rocksalt KH by MACE-MPA-0 (a learned potential that was trained on PBE), at its own relaxed structure and not DFT's -> mean atomic volume 22.6 Å3/atom [experimental value: volume 23.15 Å³/atom (diffraction)]
marcasite FeTe₂ by AM05 -> site-resolved spin magnetic moment of Fe 0.00 Bohr magnetons
pyrite-type MnTe₂ by PET-OMat (a learned potential that was trained on PBE), at its own relaxed structure and not DFT's -> ΔHf -0.16 eV per atom [experimental value: formation enthalpy -125.6 kJ/mol, or -0.4339 eV/atom]
orthorhombic YTiO₃ by LAK -> site-resolved spin magnetic moment of Ti 0.67 Bohr magnetons [experimental value: ordered moment 0.753 μB (for Ti, the component along the 7.6 Å axis, at 2 K, by neutron diffraction, on a powder)]
LuNiSi₃ (Cmmm) by r2SCAN meta-GGA -> longitudinal sound velocity 6.17 km s⁻¹, transverse sound velocity vt 3.71 km s⁻¹, T_Debye 487 K
L12 Mn3Ir (Pm-3m) by GGA-PBEsol -> a-axis length 3.621 Å [experimental value: a = 3.778 Å (L12 ordered cubic)]
CsGeI₃ (R3m), structure from r2SCAN with the rVV10 vdW correction by DD-RSH-CAM with spin-orbit coupling -> calculated lowest direct bandgap 1.23 eV [experimental value: band gap 1.6 eV]
Ni3Sn4 (C2/m) by HSE06+D3 -> compression modulus 131 GPa
La4FeSb2Se10 (Pbcm) by B3LYP -> calculated lowest direct bandgap 2.27 eV
CsCl-type TmAu by r²SCAN+D4 -> a-axis length 3.510 Å [experimental value: a = 3.516 Å (CsCl type, 298 K)]
Cu by LAK -> longitudinal sound velocity 4.89 km s⁻¹, transverse sound velocity vt 2.45 km s⁻¹, T_Debye 343 K [experimental value: longitudinal speed of sound 4.6 km/s (plate (bulk) velocity), transverse speed of sound 2.26 km/s (293 K, isotropic solid), Debye temperature 345 K (0 K, from elastic constants)]
AlB2-type ScB2 (P6/mmm) by B3LYP -> mean atomic volume 10.1 Å3/atom [experimental value: volume 10.08 Å³/atom (diffraction)]
RbCuZrSe₃ (Cmcm) by rev-vdW-DF2 -> mean atomic volume 25.0 Å3/atom
zircon-type ScPO4 (I41/amd) by PBE0 (remark: the highest of several in any direction) -> LO phonon frequency at Γ 1224 1/cm
Tl2Cd2(SO4)3 (P213) by GGA-PBE -> calculated band gap 4.00 eV
CdI2-type MnI₂ by GGA-PBE -> ΔHf -0.43 eV per atom [experimental value: formation enthalpy -58 kcal/mol, or -0.838 eV/atom (298 K)]
cotunnite-type SnCl₂, structure from r2SCAN with the rVV10 vdW correction by QSGW with the vertex -> calculated band gap 5.16 eV [experimental value: band gap 3.9 eV]
Ti₅Ge₃ (P6₃/mcm) by B3LYP -> a-axis length 7.584 Å, unit cell dimension c 5.237 Å [experimental value: a = 7.556, c = 5.223 Å (polycrystal, powder XRD)]
YbPO4 (I41/amd) by HSE06 hybrid DFT -> ΔHf -3.02 eV per atom [experimental value: formation enthalpy -1937 kJ/mol (powder, 298 K, oxide-melt drop solution calorimetry)]
rutile TiO₂ by vdW-DF2 -> calculated lowest direct bandgap 1.73 eV [experimental value: smallest direct gap 3.2 eV (rutile)]
BiSeI (Pnma) by B3LYP (remark: it relaxed far from the starting structure) -> ΔHf -0.43 eV per atom [experimental value: formation enthalpy -102.4 kJ/mol (powder, 298 K, EMF with an ionic-liquid electrolyte)]
AuCu3-type YPt₃ by PBE+D3 -> ΔHf -1.00 eV per atom [experimental value: formation enthalpy -347.6 kJ/mol, or -0.9007 eV/atom (direct synthesis calorimetry)]
3R-ZrCl₂ by PET-OMATPES (a learned potential that was trained on r²SCAN), at its own relaxed structure and not DFT's -> mean atomic volume 22.5 Å3/atom [experimental value: volume 21.33 Å³/atom (diffraction)]
Na3Si17 (Fd-3m) by BLYP -> a-axis length 14.989 Å [experimental value: a = 14.712 Å (clathrate-II, 300 K, synchrotron powder XRD)]
calcite-type FeBO3 (R-3c) by r²SCAN+U, harmonic (remark: with Born charges and ε∞ in PBEsol+U) -> highest zone-center phonon frequency with LO-TO splitting 1343 1/cm
Fe2MnGa (Fm-3m) by vdW-DF3-opt2 -> ΔHf -0.09 eV per atom
rock-salt CsF (Fm-3m) by AM05 -> c33 39.2 GPa, c44 8.2 GPa, c66 8.2 GPa [experimental value: C44 7.03 GPa (NaCl structure, single crystal, 298 K, adiabatic, ultrasonic)]
sillenite Bi₁₂SiO₂₀ by optB86b-vdW -> a-axis length 10.122 Å [experimental value: a = 10.104 Å (cubic, 296 K)]
wolframite-type MnMoO4 (P2/c) by revPBE -> static relative permittivity 24.3 [experimental value: MnMoO4 (C2/m): static permittivity 8.5 (ceramic, microwave frequency)]
alpha-KLuW₂O₈ by BLYP -> longitudinal sound velocity 3.76 km s⁻¹, transverse sound velocity vt 1.69 km s⁻¹, T_Debye 214 K [experimental value: Debye temperature 303 K (calorimetric, T^3 term of the low-temperature heat capacity)]
ZnTa₂O₆ (P4₂/mnm) by HSE06+D3 -> mean atomic volume 11.3 Å3/atom [experimental value: ZnTa2O6 (Pbcn): volume 11.32 Å³/atom (diffraction)]
Fe₂(SeO₃)₃ (P6₃/m) by HSE06 hybrid DFT -> calculated band gap 3.65 eV